[WC] NaNbS₂ in P6₃/mmc, on the lattice of NaNbSe2: calculated band gap = 0.3 eV
[HSE06] BeZn₃Se₄ in P4̄3m: calculated band gap = 2.9 eV
[LDA] CsKLi₂ZrSe₄ in P2, -2% uniaxial strain along [100]: calculated band gap = 2.3 eV
[r2SCAN+rVV10] Zn₃CdO₈ in R3̄: calculated band gap = 2.6 eV
[HSE06] Ga5AsSb4 in I-4m2: calculated band gap = 0.7 eV; vs expt.: GaAs0.2Sb0.8 (alloy, F-43m): band gap = 0.68 eV (polycrystal, 300 K, optical)
[PBEsol+SOC] Au₂TiAl in Fm3̄m, on the lattice of Zr2TiAl: calculated band gap = 0.0 eV
[HSE06] Pt₄AlGa₃Ge₄ in P4̄3m, -1% uniaxial strain along [001]: calculated band gap = 0.0 eV
[evGW0@PBEsol] Rb2LiScF6 in Fm-3m: calculated band gap = 11.5 eV
[HSE06+D3(BJ)] Sn₂S₃Te in P3̄m1, -0.5% biaxial strain in the (0001) plane: calculated band gap = 1.0 eV
[mBJ] Ca₂ScNbO₆ in R3̄: calculated band gap = 4.3 eV
[HSE06] Rb2ZrCl4Br2 in I4/m: calculated band gap = 4.6 eV; vs expt.: Rb2ZrCl4Br2 (alloy, Fm-3m): optical gap = 3.78 eV (optical band gap)
[AM05] CaPN in P2₁/m, on the lattice of CaAsN: calculated band gap = 0.0 eV
[mBJ] rutile GeO₂ in P4₂/mnm, -2.25% biaxial strain in the (110) plane: calculated band gap = 4.3 eV; vs expt.: unstrained GeO2 (rutile, P42/mnm): band gap = 4.68 eV
[PBEsol] CuAlS₂ in P3m1: calculated band gap = 0.0 eV; vs expt.: CuAlS2 (chalcopyrite, I-42d): band gap = 3.49 eV (direct)
[evGW0@r2SCAN] Mg2HgSTe2 in Imm2: calculated band gap = 2.2 eV
[HSE06] Li₂NaZnF₆ in I4/m: calculated band gap = 0.0 eV
[MGGAC] CdAlSiN₃ in P2₁, +3% biaxial strain in the (100) plane, other dimensions held: calculated band gap = 2.5 eV
[HSE06] ZrNb₃N₄ in I4/mmm: calculated band gap = 0.0 eV
[rSCAN] L12 ZrPt₃ in Pm3̄m: calculated band gap = 0.0 eV
[r2SCAN+D3(BJ)] Ag2HgSnSe2S2 in C2: calculated band gap = 0.2 eV
[r2SCAN+SOC] In₃Al₂P₂Sb₃ in R3m: calculated band gap = 0.0 eV
[HSE06] WPt₅ in P6̄2m, at 3 GPa: calculated band gap = 0.0 eV
[HSE06] HfAl₅ in Cmmm, +1% uniaxial strain along [001]: calculated band gap = 0.0 eV
[HISS] Sr4GeTeI2 in P2/m, +1.5% uniaxial strain along [100]: calculated band gap = 0.8 eV
[HISS] AgFeSb in P4/nmm: calculated band gap = 0.0 eV
[r2SCAN-L] CrB-type TaB, +3% shear strain between [100] and [010]: calculated band gap = 0.0 eV; vs expt.: unstrained TaB (Cmcm): band gap = 0 eV (a metal, no gap)
[mBEEF] B₂Al₄AsSb₅ in P3m1 (remark: doubtful: so small a gap may close between the k-points): calculated band gap = 0.1 eV
[HSE06] SrTiO₃ in P2₁/m, +1.5% uniaxial strain along [001]: calculated band gap = 5.7 eV; vs expt.: unstrained SrTiO3 (Pm-3m): band gap = 3.2 eV (298 K)
[LDA] ZrAgPdAu in Pmmm, on the lattice of ZrRhPdAu: calculated band gap = 0.0 eV
[PBEsol] SiGeO₄ in P1, +1% biaxial strain in the (100) plane: calculated band gap = 4.2 eV
[revTPSS] β-MoB, -0.8% biaxial strain in the (001) plane: calculated band gap = 0.0 eV; vs expt.: unstrained MoB (β, Cmcm): band gap = 0 eV (metallic, no gap)
[PBEsol] anatase TiO₂, +3% shear strain between [001] and [100]: calculated band gap = 2.1 eV; vs expt.: unstrained TiO2 (anatase, I41/amd): band gap = 3.23 eV